1. BaSn₂ [R3̄m, rhombohedral]: r2SCAN meta-GGA theoretical density 5.45 g/cm3, decomposition energy ΔEd (compound minus competing phases) 63 meV/atom, cohesive energy per atom 3.49 eV/atom, electronic DOS g(EF) 0.11 per eV per atom
2. ZrMnFe [P4̄m2, tetragonal]: PBEsol+DMFT at 600 K with a fixed double counting, paramagnetic calculated paramagnetic-phase band gap from dynamical mean-field theory 0.0 eV, ratio of the DMFT effective mass to the band mass 2.70, linear specific-heat coefficient γ (DMFT, per f.u.) 38.9 mJ/(mol K²), instantaneous local moment from dynamical mean-field theory 2.61 Bohr magnetons, long-time μ_loc (DMFT) 1.70 Bohr magnetons
3. SmAgUO₅ [P2₁2₁2₁, orthorhombic]: r2SCAN meta-GGA formation enthalpy -2.85 eV/atom
4. Mn₃Ni₄Ge [P4/mmm, tetragonal]: r2SCAN meta-GGA K0 158 GPa
5. CrMoO3 [R-3]: r²SCAN+U volume 10.8 Å^3/atom
6. CrVF8 [P1]: r²SCAN+U+rVV10 largest atomic magnetic moment 2.39 Bohr magnetons, saturation magnetic polarisation Js 0.00 T, energy change from FM to the most stable non-FM ordering -6 meV per magnetic atom
7. Ta₂BC [Cmcm, orthorhombic], (101) surface plane: r2SCAN meta-GGA E_vac − EF 3.98 eV
8. GdSc₄Fe₅ [P4/m, tetragonal]: r2SCAN meta-GGA largest atomic magnetic moment 7.52 Bohr magnetons, saturation magnetic polarisation Js 0.03 T, magnitude of the spin polarisation P at the Fermi energy 47 %, energy change from FM to the most stable non-FM ordering -74 meV per magnetic atom
9. CuZn₉O₁₀ [P1, triclinic]: r2SCAN meta-GGA (remark: the magnetic order is undecided) largest atomic magnetic moment 0.65 Bohr magnetons, saturation magnetic polarisation Js 0.05 T, energy change from FM to the most stable non-FM ordering 0.0 meV per magnetic atom
10. Co7NiSi16 [Fm-3m]: r²SCAN+DMFT at 600 K with a fixed double counting, paramagnetic calculated paramagnetic-phase band gap from dynamical mean-field theory 0.0 eV, ratio of the DMFT effective mass to the band mass 1.09
11. AgGaNb₂S₅ [Pmmm, orthorhombic]: r²SCAN+rVV10 total magnetic moment per atom 0.00 μ_B/atom
12. BeMnAl₂O₆ [Pnma, orthorhombic]: a learned potential, quasi-harmonic to first order, on a structure that the potential relaxed and DFT didn't axial thermal expansivity (1/c)(dc/dT) at 300 K from an ML potential 5.8 10⁻⁶/K
13. AuTaSbS₅ [C2/m, monoclinic]: r²SCAN+rVV10 formation enthalpy -0.48 eV/atom
14. Mg₂InC [P6₃/mmc, hexagonal]: r2SCAN meta-GGA total magnetic moment per atom 0.00 μ_B/atom
15. MnScTiO₅ [P1̄, triclinic]: r²SCAN+U largest atomic magnetic moment 3.29 Bohr magnetons, saturation magnetic polarisation Js 0.00 T, energy change from FM to the most stable non-FM ordering -3 meV per magnetic atom
16. NaLiS [P-62m]: AFQMC on cohesion (against r²SCAN+rVV10) AFQMC correction to E_coh 0.00 eV/atom
17. AgAsS [Pnma, orthorhombic], (011) surface plane: r²SCAN+rVV10 E_vac − EF 5.23 eV
18. TiTaO₃F₃ [R3, rhombohedral]: r2SCAN meta-GGA total magnetic moment per atom 0.00 μ_B/atom
19. Zn₃InN₃ [I4₁/amd, tetragonal]: r2SCAN meta-GGA theoretical density 6.54 g/cm3, decomposition energy ΔEd (compound minus competing phases) 7 meV/atom, cohesive energy per atom 3.07 eV/atom, electronic DOS g(EF) 0.00 per eV per atom
20. TiFe [Pm-3m]: the RPA on formation and cohesion (on r²SCAN's orbitals) (remark: from hcp Ti) RPA-calculated E_form -0.36 eV/atom [experimental value: formation enthalpy -45 kJ/mol (at 298 K, by solution calorimetry)]
21. Mo₂SiO₆ [P2₁, monoclinic]: r2SCAN meta-GGA formation enthalpy -2.36 eV/atom
22. MgScHfTiO₆ [R3, rhombohedral], (112̄3) surface plane: r2SCAN meta-GGA (remark: may be polar) E_surf 1.55 J m⁻²
23. TiNiP [Pnma, orthorhombic]: r2SCAN meta-GGA K0 205 GPa
24. SrCuGaP2 [P21/c]: r2SCAN meta-GGA total magnetic moment per atom 0.00 μ_B/atom
25. MgGa2SiAs4 [P-42m]: r²SCAN+rVV10 theoretical density 4.46 g/cm3, decomposition energy ΔEd (compound minus competing phases) 61 meV/atom, cohesive energy per atom 3.48 eV/atom
26. CoZn₂In [P4̄2₁m, tetragonal]: r2SCAN meta-GGA volume 16.9 Å^3/atom
27. Fe₂SeS₂ [P1̄, triclinic]: r²SCAN+rVV10 theoretical density 4.99 g/cm3, decomposition energy ΔEd (compound minus competing phases) 43 meV/atom, cohesive energy per atom 4.20 eV/atom, electronic DOS g(EF) 0.17 per eV per atom
28. BaPd2Si2 [I4/mmm]: r2SCAN meta-GGA calculated energy gap 0.00 eV
29. Mo₄Ni₃Si₅ [Amm2, orthorhombic]: r2SCAN meta-GGA total magnetic moment per atom 0.00 μ_B/atom
30. AgGeSiTe4 [P4/nmm]: r²SCAN+rVV10 theoretical density 6.54 g/cm3, decomposition energy ΔEd (compound minus competing phases) 185 meV/atom, cohesive energy per atom 3.04 eV/atom, electronic DOS g(EF) 0.56 per eV per atom
31. Li₂Ba₄TiTcO₆F₆ [I4/mmm, tetragonal]: r²SCAN+rVV10 total magnetic moment per atom 0.00 μ_B/atom
32. Mg₃Rh₂H₁₂ [R3, rhombohedral]: r2SCAN meta-GGA decomposition energy per H₂ released 0.34 eV per molecule, relative mass loss Δm/m0 for the first H₂ release step 1.73 %